Calculated properties

SCAN predicts that a substitutional Bi impurity at the Te site (Bi(Te)) in Pb3SSeTe in P3m1 (1 in 4) has a calculated widest DOS gap near the Fermi level E<sub>F</sub> of 0.430 eV and a calculated ε(lowest unoccupied) − ε(highest occupied) of 0.000 eV.

B3LYP gives beta-Ga2Se3 in Cc a calculated widest DOS gap near the Fermi level E<sub>F</sub> of 2.199 eV and a calculated ε(lowest unoccupied) − ε(highest occupied) of 2.199 eV. In the lab, it shows a band gap of 2.04 eV (β, 77 K, indirect, electroabsorption).

DFT-r2SCAN gives the point defect N<sub>O</sub> (site 2 of 3) in orthorhombic MgZn<sub>2</sub>O<sub>3</sub> in Cmc2<sub>1</sub>, orthorhombic (doped with 16.7% nitrogen) (remark: doubtful) a calculated widest DOS gap near the Fermi level E<sub>F</sub> of 0.746 eV. Experiment gives MgZn2O3 (alloy, P63mc) a band gap of 3.99 eV (film, optical transmission).

DFT-PBE gives the point defect V<sub>Li</sub><sup>0</sup> (next to 8 Li) in β-lithium antimonide (supercell size: 64 atoms) a calculated widest DOS gap near the Fermi level E<sub>F</sub> of 0.763 eV and a calculated ε(lowest unoccupied) − ε(highest occupied) of 0.000 eV. Experimentally, undoped Li3Sb (β, Fm-3m) has a band gap of 1.25 eV.

AM05 predicts that the point defect Sb<sub>As</sub><sup>0</sup> (site 1 of 2) in trigonal B<sub>3</sub>As<sub>2</sub>Sb in P3m1, trigonal (supercell size: 24 atoms) has a calculated widest DOS gap near the Fermi level E<sub>F</sub> of 0.808 eV and a calculated ε(lowest unoccupied) − ε(highest occupied) of 0.808 eV.

LAK gives the point defect In<sub>Mg</sub> in monoclinic Mg<sub>2</sub>GaAl<sub>3</sub>O<sub>8</sub> in C2/m, monoclinic (site fraction 1/4) a calculated widest DOS gap near the Fermi level E<sub>F</sub> of 3.914 eV and a calculated ε(lowest unoccupied) − ε(highest occupied) of 0.000 eV.

DFT (LDA) gives Mg2SSe in C2/m (under -2.4% of biaxial strain in the (11-20) plane ({110} on the underlying cubic axes)) a calculated widest DOS gap near the Fermi level E<sub>F</sub> of 1.813 eV and a calculated ε(lowest unoccupied) − ε(highest occupied) of 1.813 eV.

DFT-PBE predicts that the point defect Hf<sub>Zr</sub> in anatase-type zirconia (site fraction 1/18) has a calculated widest DOS gap near the Fermi level E<sub>F</sub> of 3.964 eV and a calculated ε(lowest unoccupied) − ε(highest occupied) of 3.964 eV. In experiments on undoped ZrO2 (phase not stated), the band gap is 5.8 eV (indirect).

DFT (LDA) predicts that the point defect H<sub>i</sub><sup>0</sup> in tetragonal CaCuF<sub>4</sub> in I4/mcm, tetragonal (supercell size: 24 atoms) has a calculated widest DOS gap near the Fermi level E<sub>F</sub> of 2.787 eV and a calculated ε(lowest unoccupied) − ε(highest occupied) of 0.017 eV.

DFT-r2SCAN gives cubic tin disulfide (SnS<sub>2</sub>) in Fd-3m, cubic a calculated widest DOS gap near the Fermi level E<sub>F</sub> of 1.489 eV and a calculated ε(lowest unoccupied) − ε(highest occupied) of 1.489 eV. As measured, SnS2 (2H polytype, hexagonal layered, P-3m1) has a band gap of 2.25 eV (single crystal, 300 K, FTIR optical absorption).

r2SCAN+D3(BJ) predicts that the point defect V<sub>O</sub><sup>0</sup> (next to 3 Sn) in hexagonal Mg<sub>2</sub>Sn<sub>3</sub>O<sub>8</sub> in P6<sub>3</sub>mc, hexagonal (supercell size: 26 atoms) has a calculated widest DOS gap near the Fermi level E<sub>F</sub> of 1.670 eV and a calculated ε(lowest unoccupied) − ε(highest occupied) of 1.670 eV.

DFT-PBEsol predicts that the point defect Zr<sub>Nb</sub> in monoclinic TaNbO<sub>5</sub> in Pm, monoclinic (site fraction 1/4) has a calculated widest DOS gap near the Fermi level E<sub>F</sub> of 2.104 eV and a calculated ε(lowest unoccupied) − ε(highest occupied) of 0.000 eV.

DFT-PBEsol predicts that a sheet of GeAsSe has a calculated widest DOS gap near the Fermi level E<sub>F</sub> of 1.894 eV and a calculated ε(lowest unoccupied) − ε(highest occupied) of 1.894 eV.

PBE0@PBE predicts that Se substituting for Te (site 3 of 6) in a sheet of Bi3SbTe6 (1 in 12) has a calculated widest DOS gap near the Fermi level E<sub>F</sub> of 1.749 eV and a calculated ε(lowest unoccupied) − ε(highest occupied) of 1.749 eV.

HSE06@PBE predicts that monoclinic GeSiN<sub>2</sub>O in P2<sub>1</sub>, monoclinic has a calculated widest DOS gap near the Fermi level E<sub>F</sub> of 5.357 eV and a calculated ε(lowest unoccupied) − ε(highest occupied) of 5.357 eV.

mBJ gives a neutral O vacancy (site 3 of 3) in GeSi3O8 in Cmmm (24-atom cell) a calculated widest DOS gap near the Fermi level E<sub>F</sub> of 4.241 eV and a calculated ε(lowest unoccupied) − ε(highest occupied) of 4.241 eV.

PBE+D3(BJ) predicts that 2H-tungsten diselenide in P6<sub>3</sub>/mmc, hexagonal has a calculated widest DOS gap near the Fermi level E<sub>F</sub> of 0.865 eV and a calculated ε(lowest unoccupied) − ε(highest occupied) of 0.865 eV. Experimentally, it has a band gap of 1.35 eV (295 K, optical absorption and photoresponse).

GFN1-xTB (tight binding) gives the point defect As<sub>Ge</sub> in monoclinic GeSi<sub>5</sub> in P2/m, monoclinic (site fraction 1/4) a calculated widest DOS gap near the Fermi level E<sub>F</sub> of 0.367 eV and a calculated ε(lowest unoccupied) − ε(highest occupied) of 0.000 eV.

DFT-r2SCAN gives a neutral H interstitial in zinc-blende GaAs in F-43m (32-atom cell) a calculated widest DOS gap near the Fermi level E<sub>F</sub> of 0.647 eV and a calculated ε(lowest unoccupied) − ε(highest occupied) of 0.000 eV. As measured, undoped GaAs (zincblende, F-43m) has a band gap of 1.42 eV (300 K, spectroscopic ellipsometry).

B3LYP gives the point defect I<sub>S</sub> in cubic rubidium sulfide (doped with 25% iodine) (remark: doubtful: the moment doesn't fit the electron count, so bands are partly filled on this k-mesh) a calculated widest DOS gap near the Fermi level E<sub>F</sub> of 2.081 eV, a calculated ε(lowest unoccupied) − ε(highest occupied) of 0.000 eV, a total spin magnetic moment of the cell of 0.750 Bohr magnetons and a maximum spin magnetic moment on a single atom of 0.013 Bohr magnetons.

PBE0@PBE gives cristobalite-type germanium dioxide in P4<sub>1</sub>2<sub>1</sub>2, tetragonal a calculated widest DOS gap near the Fermi level E<sub>F</sub> of 5.684 eV and a calculated ε(lowest unoccupied) − ε(highest occupied) of 5.684 eV. Experiment gives GeO2 (rutile, P42/mnm) a band gap of 4.68 eV.

PBEsol0 predicts that the point defect V<sub>Se</sub><sup>0</sup> (site 4 of 6) in triclinic CdHgSe<sub>2</sub> in P1, triclinic (supercell size: 24 atoms) has a calculated widest DOS gap near the Fermi level E<sub>F</sub> of 1.930 eV and a calculated ε(lowest unoccupied) − ε(highest occupied) of 1.930 eV.

DFT-PBE gives the point defect F<sub>O</sub> (next to 1 Ge and 2 Ti) in monoclinic HfTi<sub>2</sub>GeO<sub>8</sub> in P2/m, monoclinic (site fraction 1/16) (remark: doubtful: the moment doesn't fit the electron count, so bands are partly filled on this k-mesh) a calculated widest DOS gap near the Fermi level E<sub>F</sub> of 1.850 eV and a calculated ε(lowest unoccupied) − ε(highest occupied) of 0.000 eV.

DFT-r2SCAN gives the point defect V<sub>Cl</sub><sup>0</sup> (site 2 of 4) in monoclinic potassium tetrachloroferrate(III) (KFeCl<sub>4</sub>) in P2<sub>1</sub>/c, monoclinic (supercell size: 24 atoms) a calculated widest DOS gap near the Fermi level E<sub>F</sub> of 1.598 eV and a calculated ε(lowest unoccupied) − ε(highest occupied) of 0.172 eV.

DFT-HSE06 predicts that Se substituting for S in MnS in R-3m (1 in 14) has a calculated widest DOS gap near the Fermi level E<sub>F</sub> of 2.559 eV, a calculated ε(lowest unoccupied) − ε(highest occupied) of 2.559 eV, a total spin magnetic moment of the cell of 0.000 Bohr magnetons and a maximum spin magnetic moment on a single atom of 4.387 Bohr magnetons.

TPSS gives a two-dimensional crystal of Sc<sub>2</sub>Ge<sub>2</sub>S<sub>5</sub> a calculated widest DOS gap near the Fermi level E<sub>F</sub> of 0.922 eV and a calculated ε(lowest unoccupied) − ε(highest occupied) of 0.922 eV.

DFT-PBEsol predicts that a neutral Li interstitial in ferroelectric LiTaO3 in R3c (40-atom cell) has a calculated widest DOS gap near the Fermi level E<sub>F</sub> of 3.384 eV and a calculated ε(lowest unoccupied) − ε(highest occupied) of 0.000 eV. When undoped LiTaO3 (R3c) is measured, the band gap is 4.7 eV.

DFT-PBEsol predicts that the point defect As<sub>Ge</sub> (next to 2 Ge and 2 Si) in orthorhombic SiGe in Pmma, orthorhombic (site fraction 1/16) has a calculated widest DOS gap near the Fermi level E<sub>F</sub> of 0.336 eV and a calculated ε(lowest unoccupied) − ε(highest occupied) of 0.000 eV. Experimentally, Si0.5Ge0.5 (alloy, amorphous) has an optical gap of 1.43 eV (film, hydrogenated a-Si,Ge:H, about 50 at.% Ge, magnetron sputtered, Tauc plot).

HSE03 predicts that tetragonal bismuth oxyselenide (Bi<sub>2</sub>O<sub>2</sub>Se) in I4/mmm, tetragonal has a calculated widest DOS gap near the Fermi level E<sub>F</sub> of 0.986 eV and a calculated ε(lowest unoccupied) − ε(highest occupied) of 0.986 eV.

mBJ predicts that O substituting for N (next to 1 Ge and 2 Sn) in Sn3Ge3N8 in P-6 (1 in 16) has a calculated widest DOS gap near the Fermi level E<sub>F</sub> of 1.342 eV and a calculated ε(lowest unoccupied) − ε(highest occupied) of 0.000 eV.

DFT-PBEsol gives the point defect As<sub>P</sub> in monoclinic KH<sub>2</sub>PO<sub>3</sub>Te in Cm, monoclinic (site fraction 1/4) a calculated widest DOS gap near the Fermi level E<sub>F</sub> of 1.939 eV and a calculated ε(lowest unoccupied) − ε(highest occupied) of 1.939 eV.

PBE0@PBE gives the point defect Ge<sub>Si</sub> (site 2 of 2) in monoclinic SnSi<sub>3</sub>O<sub>8</sub> in C2, monoclinic (site fraction 1/6) a calculated widest DOS gap near the Fermi level E<sub>F</sub> of 6.132 eV and a calculated ε(lowest unoccupied) − ε(highest occupied) of 6.132 eV.